Within DFT (PBEsol), an Y$_2$ZnIn(1 1 0) slab in Fm$\bar{3}$m, no. 225 (10.3 Å slab) is found to have a work function Φ of 3.71 eV.
Within hybrid DFT (HSE06), a LaBi$_2$Sb$_2$(0 1 0) slab in Cmcm, no. 63 (13.7 Å slab) is found to have a work function Φ of 4.09 eV.
Within r2SCAN+SOC, a RuIr$_5$(1 1 0) slab in P4/mmm, no. 123 (3.8 Å slab) is found to have a work function Φ of 5.57 eV.
A (11$\bar{2}$0) slab of LaNiSi$_2$ (thickness ≈ 8 Å, indices referred to the ordered cell, Ce substituted for the outermost La) was studied in DFT (PBEsol), where its work function Φ equals 3.76 eV.
Within r2SCAN+rVV10, a FePt$_2$Ni$_2$(11$\bar{2}$0) slab in R3m, no. 160 (8.0 Å slab) is found to have a work function Φ of 4.75 eV.
a LaYCu$_2$(1 1 0) slab in Fm$\bar{3}$m, no. 225 (12.4 Å slab) was studied in DFT (PBEsol), where its work function Φ equals 2.97 eV.
Within N12, a (10$\bar{1}$0) slab of Zr$_6$Ga$_2$Al (thickness ≈ 13 Å, indices referred to the ordered cell, In substituted for the outermost Ga) is found to have a work function Φ of 3.67 eV.
Within DFT (r2SCAN), an YPd$_7$Si$_2$(1 0 0) slab in I4/mmm, no. 139 (6.0 Å slab) is found to have a work function Φ of 4.42 eV.
The (10-11) surface of Pt6Ga8Ge in R-3 (11.8 Å film) was studied in hybrid DFT (HSE06), where its work function Φ equals 4.70 eV.
The (0001) surface of D024 TiPt3 in P63/mmc (6.7 Å film) was studied in vdW-DF3-opt1, where its work function Φ equals 5.42 eV. Experiment gives TiPt3 (Pm-3m) a work function of 5.02 eV (single crystal, (111) face, ultraviolet photoelectron spectroscopy).
Within DFT (PBEsol), a ZrRuCoGa(1 1 0) slab in F$\bar{4}$3m, no. 216 (8.6 Å slab) is found to have a work function Φ of 4.24 eV.
a MgSc$_3$Ni$_2$(1 0 1) slab in P4/mmm, no. 123 (9.1 Å slab) was studied in TASK, where its work function Φ equals 3.19 eV.
a TaPt(1 1 0) slab in Cmcm, no. 63 (10.8 Å slab) was studied in DFT (r2SCAN), where its work function Φ equals 4.26 eV.
Within r2SCAN+SOC, a Ti$_2$NbIn(1 1 0) slab in P4/mmm, no. 123 (9.4 Å slab) is found to have a work function Φ of 4.44 eV.
Within DFT (PBEsol), the (001) surface of Ti2Ta2Nb2C3 in C2/m (14.5 Å film) is found to have a work function Φ of 4.54 eV.
The (001) surface of ScTiNi in Pnma (11.0 Å film) was studied in HISS, where its work function Φ equals 2.70 eV.
Within DFT (r2SCAN), a LaNiBN(1 0 0) slab in P4/nmm, no. 129 (7.4 Å slab) is found to have a work function Φ of 2.94 eV.
Within r2SCAN+rVV10, the (11-20) surface of SrAl in R-3m (11.2 Å film) is found to have a work function Φ of 3.17 eV.
an IrB(1 0 0) slab in Pnma, no. 62 (11.5 Å slab) was studied in hybrid DFT (HSE06), where its work function Φ equals 4.65 eV.
a Zr$_2$Al$_3$(1 0 0) slab in Fdd2, no. 43 (4.8 Å slab) was studied in N12, where its work function Φ equals 3.62 eV.
a VGe(0 0 1) slab in P2$_1$3, no. 198 (4.8 Å slab) was studied in DFT (PBEsol), where its work function Φ equals 4.21 eV.
a Sc$_4$FeCo$_3$(1 0 0) slab in I4/mmm, no. 139 (8.7 Å slab) was studied in DFT (PBEsol), where its work function Φ equals 4.00 eV.
an Au$_3$CuIn(0 0 1) slab in P2$_1$/c, no. 14 (16.6 Å slab) was studied in DFT (r2SCAN), where its work function Φ equals 4.57 eV.
a Ta$_2$Mo(1 1 0) slab in I4/mmm, no. 139 (9.1 Å slab) was studied in r2SCAN+SOC, where its work function Φ equals 4.73 eV.